Compound & Symmetry & System & experimental value & Functional & Remark & Result \\
\hline
tetragonal ZrGe$_3$O$_8$ & P$\bar{4}$m2, No. 115 & - & - & DFT-PBEsol & - & calculated E$_g$^dir 2.234 eV \\
rhombohedral Cd$_4$HgS$_3$Se$_2$ & R3m, No. 160 & - & - & DFT-HSE06 & - & calculated E$_g$^dir 1.093 eV \\
BiLiCl$_4$ & - & free-standing 2D crystal, strained -0.75% along both in-plane axes & - & DFT-PBE & - & ionization energy 7.5 eV \\
B32 InLi & - & - & volume 19.53 Å³/atom (diffraction) & DFT-PBEsol & - & volume 19 Å3/atom \\
tetragonal ReNCl$_4$ & I4, No. 79 & +2.4% uniaxial deformation along [001] & unstrained ReNCl4 (I4): a = 8.267, c = 4.051 Å (crystal structure determination) & r²SCAN+rVV10 & - & a-axis lattice constant 8.132 Å; lattice parameter c 4.111 Å; ρ 4.179 g/cm^3; average nearest-neighbor distance 2.085 Å; d$_{min}$(Re–first shell) 1.673 Å; longest Re–X distance (X = first-shell neighbor) 1.673 Å \\
Mg2Co3O5 & Imm2 & - & - & DFT-r2SCAN & - & volume 12 Å3/atom \\
trigonal W$_2$NbC$_2$N & P3m1, No. 156 & (0001) in-plane biaxial strain of +2% & - & DFT (LDA) & - & volume 11 Å3/atom \\
B2 RbI & - & - & RbI (Fm-3m): volume 49.21 Å³/atom (diffraction) & PW91 & - & volume 45 Å3/atom \\
hexagonal VRbCl$_3$ & P6$_3$/mmc, No. 194 & (0001) biaxial strain, ε$_∥$ = +2.25%, ε$_⊥$ = 0 & - & DFT-PBE & - & average nearest-neighbor distance 2.729 Å; d$_{min}$(Rb–first shell) 3.655 Å; longest Rb–X distance (X = first-shell neighbor) 3.857 Å \\
monoclinic Hf$_5$N$_5$O$_2$ & C2/m, No. 12 & - & - & MACE-MPA-0 (machine-learned potential) & - & formation enthalpy -2.2 eV per atom \\
Na5Cl3I2 & C2/m & +1% biaxial strain in the (001) plane & - & DFT-PBE & doubtful & orientationally averaged effective hole mass (harmonic average) 1.170 mₑ \\
tetragonal NiPtCoFe$_5$ & P4/mmm, No. 123 & -0.8% uniaxial deformation along [010] & - & DFT-PBEsol & - & net spin moment 1.9 μ_B/atom \\
cubic TiGe & F$\bar{4}$3m, No. 216 & - & - & DFT-PBE & - & calculated E$_g$ 0.2 eV \\
delta-MoN & P6$_3$mc, No. 186 & (0001) in-plane biaxial strain of -0.8% & - & DFT-PBEsol & - & density of electronic states g(E) within roughly 0.4 eV on either side of the Fermi level 0.409 states/eV per atom; strain-induced change in total energy 2.857 meV/atom; direction-averaged in-plane stress σ$_{ip}$ (positive for tension) -5.344 GPa \\
wurtzite ZnS & P6$_3$mc, No. 186 & (0001) in-plane biaxial strain of +1% & - & SevenNet-0 (machine-learned potential) & - & strain-induced change in total energy 1.716 meV/atom; direction-averaged in-plane stress σ$_{ip}$ (positive for tension) 1.337 GPa \\
hexagonal Al$_3$ScC$_3$ & P6$_3$/mmc, No. 194 & (0001) in-plane biaxial strain of +0.75% & - & DFT-r2SCAN & - & strain-induced change in total energy 1.823 meV/atom; direction-averaged in-plane stress σ$_{ip}$ (positive for tension) 3.430 GPa \\
TiCl$_3$ & - & free-standing 2D crystal & - & WC & - & net spin moment 0.2 μ_B/atom \\
cubic LaSb & Fm$\bar{3}$m, No. 225 & with the lattice vectors of YSb & - & DFT-PBEsol & - & average nearest-neighbor distance 3.059 Å; mean bond length between the La site and its 6 nearest neighbours 3.059 Å \\
tetragonal MnBaSb$_2$ & I4/mmm, No. 139 & at 1.5 GPa & MnBaSb2 (I4/mmm) at ambient pressure: volume 31.22 Å³/atom (diffraction) & DFT-PBE & - & volume 29 Å3/atom \\
trigonal GaAuTe$_2$ & P3m1, No. 156 & - & - & DFT (LDA) & - & volume 29 Å3/atom \\
monoclinic K$_4$P$_3$I$_3$ & Cm, No. 8 & - & - & DFT-PBE & - & volume 48 Å3/atom \\
Mo4InSe8 & F-43m & - & - & DFT-PBEsol & - & ρ 6.968 g/cm^3; average nearest-neighbor distance 2.489 Å; a-axis lattice constant 10.25 Å; mean bond length between the In site and its 4 nearest neighbours 2.528 Å \\
monoclinic CoRhRu$_2$ & P2/m, No. 10 & sheared by +2.25% between the [100] and [010] axes & - & DFT-PBE & - & density of electronic states g(E) within roughly 0.2 eV on either side of the Fermi level 1.274 states/eV per atom; mean Fermi speed 4.211 10⁵ m/s; strain-induced change in total energy 3.805 meV/atom; stress in shear 4.019 GPa \\
bct Sn & I4/mmm, No. 139 & - & volume 29.51 Å³/atom (diffraction) & PBEsol+SOC & - & volume 26 Å3/atom \\
vacancy-ordered double perovskite Cs2SnBr6 & Fm-3m & - & - & DFT-r2SCAN & - & volume 37 Å3/atom \\
Sr2CuFeF9 & P21 & - & - & DFT-r2SCAN & - & net spin moment 0.3 μ_B/atom \\
Bi2Sb2SeTe5 & - & sheet, +3% uniaxial strain along a shortest lattice vector & - & PBE+D3(BJ) & - & strain-induced change in total energy 4.789 meV/atom; 2D uniaxial stress σ (positive in tension) 1.619 N/m \\
tetragonal ZnPdMg$_2$ & P4/mmm, No. 123 & -3% uniaxial deformation along [110] & - & DFT-PBE & without LO-TO splitting & highest phonon wavenumber at q = 0 (without LO–TO splitting) 280 cm-1 \\
orthorhombic HfWSiPd & Pmmm, No. 47 & at 2.5 GPa & - & DFT-PBE & - & density of electronic states g(E) within roughly 0.2 eV on either side of the Fermi level 0.551 states/eV per atom \\
tetragonal SnZrBa$_2$O$_6$ & P4/mmm, No. 123 & - & - & PBE+U & - & effective mass of electrons 0.39 mₑ \\
ZrTa2NbN4 & P2/m & - & - & MACE-MPA-0 (machine-learned potential) & - & arithmetic mean of the Voigt and Reuss shear moduli 58.89 GPa; Hill-averaged Young's modulus 166.5 GPa; Voigt-Reuss-Hill Poisson ratio ν$_{VRH}$ 0.414; longitudinal acoustic velocity (polycrystalline average) 6.012 km s⁻¹; S-wave velocity of the polycrystalline material 2.308 km s⁻¹; Debye characteristic temperature from elastic data 347.2 K \\
tetragonal Ti$_2$HfPb$_3$O$_9$ & P4mm, No. 99 & - & - & DFT-PBE & - & ρ 8.174 g/cm^3; average nearest-neighbor distance 2.038 Å; a-axis lattice constant 3.932 Å; lattice parameter c 13.66 Å; mean bond length between the Hf site and its 5 nearest neighbours 2.029 Å \\